DFT results

Compound, Symmetry, Functional, Remark, Result, lab value
Hf2MgCaO6, Imm2, r2SCAN+D3(BJ)-ATM, doubtful: it includes the strain energy of another functional's geometry, E_f -3.50 eV atom⁻¹, -
AlCuCOCl4, P-1, r2SCAN+D3(BJ), -, a 6.702 Å; b-axis lattice constant 6.907 Å; cell length c 8.488 Å; D_calc 2.358 g/cm3; mean nearest-neighbor separation 1.847 Å; minimum first-shell coordination distance d_min of Cu 1.801 Å, "a = 6.875, b = 7.009, c = 8.736 Å (single crystal, 298 K, single-crystal X-ray diffraction, on the paper's own axes)"